DFT results

Q: What does DFT-r2SCAN give for TiVSi (P4/nmm) (-1% uniaxial strain along [100])?
A: The near-Fermi-level density of states (DOS, window half-width ≈ 0.2 eV) is 0.508 states/eV per atom, the energy difference ΔE with respect to the unstrained lattice is -0.224 meV atom⁻¹ and the axial stress under uniaxial loading (tensile positive) is 0.454 GPa.

Q: What does DFT-HSE06 give for Ti2CuGe (P4/mmm) (-1% biaxial strain in the (001) plane)?
A: The near-Fermi-level density of states (DOS, window half-width ≈ 0.2 eV) is 0.675 states/eV per atom, the avg. Fermi velocity vF is 3.488 10⁵ m/s, the energy difference ΔE with respect to the unstrained lattice is 1.816 meV atom⁻¹ and the average in-plane stress (tensile positive) is -1.878 GPa.

Q: What does MACE-MPA-0 (machine-learned potential) give for MgScSi2 (P4/mmm) (on the lattice of MgScGe2)?
A: The lowest zone-center optical phonon frequency (negative if imaginary) is 65.42 cm-1.

Q: What does DFT-r2SCAN give for InGa3As3P (Pm)?
A: The lowest zone-center optical phonon frequency (negative if imaginary) is 56.38 cm-1.

Q: What does B3LYP give for CuAuI2 (P-4m2) (remark: doubtful: it includes the strain energy of another functional's geometry)?
A: The ΔH_mix relative to CuI (F-43m) and AuI (F-43m) is 6.555 meV atom⁻¹.

Task: estimate the DFT-HSE06 result for Sc3Te2S2 (C2/m).
Answer: theoretical E_gap 0.0 eV

Q: What does HISS give for Ni2TaAl3 (Cmmm) (at the lattice parameters of Ti2TaAl3)?
A: The theoretical E_gap is 0.0 eV.

Q: What does SevenNet-l3i5+D3(BJ) (machine-learned potential) give for LaSeO3H (P21/m)?
A: The mean atomic volume is 19 A^3/atom.

Task: estimate the PBEsol+SOC result for PtPdNi4 (F-43m).
Answer: magnetic moment per atom 0.5 μB per atom

Q: What does HSE06+D3 give for beryllium sulfide (P-3m1)?
A: The theoretical E_gap is 4.6 eV.
Experimentally, BeS (F-43m) has a band gap of 5.5 eV.

Task: estimate the DFT-PBEsol result for YRuIn5 (P4/mmm).
Answer: bulk elastic modulus 82 GPa

Q: What does ωB97X give for ordered Sn0.25Si0.375Ge0.375 (Pm) (uniaxial strain ε = -1% along [001]) (remark: doubtful)?
A: The theoretical direct band gap is 5.026 eV.

Task: estimate the r2SCANh result for lanthanum zirconate (C2/m).
Answer: theoretical E_gap 5.4 eV

Q: What does DFT-r2SCAN give for B4PAsSb2 (Pmm2) (at 4 GPa) (remark: without LO-TO splitting)?
A: The top zone-centre optical mode is 728 cm-1.

Task: estimate the WC result for HfRuCoAl (F-43m).
Answer: near-Fermi-level density of states (DOS, window half-width ≈ 0.2 eV) 0.111 states/eV per atom

Q: What does DFT-HSE06 give for Nb6IrPd (I4/mmm)?
A: The theoretical E_gap is 0.0 eV.

Task: estimate the DFT-r2SCAN result for BaRh2O6 (P-31m).
Answer: elastic constant C44 29.77 GPa, νH 0.340, isotropic aggregate VP 5.030 km s⁻¹, transverse elastic wave velocity in the polycrystal 2.476 km s⁻¹ and elastic Debye temperature θD 337.9 K

Task: estimate the DFT-HSE06 result for TiIrCoGe (I-4m2) (uniaxial strain ε = -1% along [001]).
Answer: mean atomic volume 13 A^3/atom

Q: What does rev-vdW-DF2 give for alpha-MgCl2 (R-3m)?
A: The theoretical E_gap is 5.4 eV.
Measurements on it find a band gap of 7.5 eV (estimated from Cl K X-ray emission and absorption spectra).

Q: What does PET-OMat-S (machine-learned potential) give for Ca2Zn3 (P-3m1)?
A: The mean atomic volume is 27 A^3/atom.

Q: What does MACE-MPA-0 (machine-learned potential) give for ordered Mg0.25Cd0.75Te (P3m1) (+2% axial strain along [1-100] at fixed cross-section) (remark: without LO-TO splitting)?
A: The top zone-centre optical mode is 233 cm-1.

Task: estimate the DFT-HSE06 result for Bi2AlO4F (C2/m).
Answer: theoretical E_gap 4.1 eV

Q: What does DFT-PBEsol give for BaMgS2O8 (R-3) (+1.2% isotropic strain within the (10-10) plane)?
A: The static dielectric constant κ is 9.

Q: What does DFT-HSE06 give for Cr5Ta (P6/mmm)?
A: The formation energy from the elements is 1.2 eV atom⁻¹.

Task: estimate the optB88-vdW result for SrCa2PbTeSe3 (Pm).
Answer: formation energy from the elements -1.7 eV atom⁻¹

Q: What does DFT-HSE06 give for Ni2AuIn (P4/mmm)?
A: The formation energy from the elements is -0.1 eV atom⁻¹.

Q: What does evGW0@r2SCAN give for wurtzite ZnSe (P63mc) (+2% biaxial strain in the (11-20) plane, other dimensions held)?
A: The theoretical direct band gap is 2.552 eV.
In experiments on unstrained ZnSe (wurtzite, P63mc), the band gap is 2.8 eV.

Q: What does OFR2 give for ZnY2ScC (P4/mmm)?
A: The mean atomic volume is 21 A^3/atom.

Task: estimate the r2SCAN+rVV10 result for MgZr2Au3 (P4/mmm).
Answer: mean atomic volume 19 A^3/atom

Task: estimate the DFT-PBEsol result for AuAg5 (P4/mmm).
Answer: intrinsic resistivity at 300 K 2 uOhm cm

Q: What does SevenNet-l3i5 (machine-learned potential) give for Sr2CaGaN3 (P4/mmm)?
A: The formation energy from the elements is -0.6 eV atom⁻¹.

Q: What does DFT-PBEsol give for InAsS3Se (P1) (remark: without LO-TO splitting)?
A: The top zone-centre optical mode is 390 cm-1.